Calculated properties

## SnSSe (C2/m)
HSE06@PBE results
theoretical VBM–CBM gap: 1.4 eV
expt.: SnSSe (alloy, P-3m1): band gap = 1.59 eV (nanostructure, diffuse reflectance)

## ZnMgSe2(11-20) surface (R3m), 12.4 Å film
LDA results
valence band maximum below the vacuum level: 6.0 eV

## antifluorite Mg2Ge (Fm-3m), (111) surface, 14.7 Å film
WC results
EA: 2.9 eV

## NiPt2, (0001) slab, about 13 Å thick ({111} on the underlying cubic axes), with Pd for the outermost Pt
GGA-PBEsol results
remark: doubtful
net spin moment: 0.5 μB/atom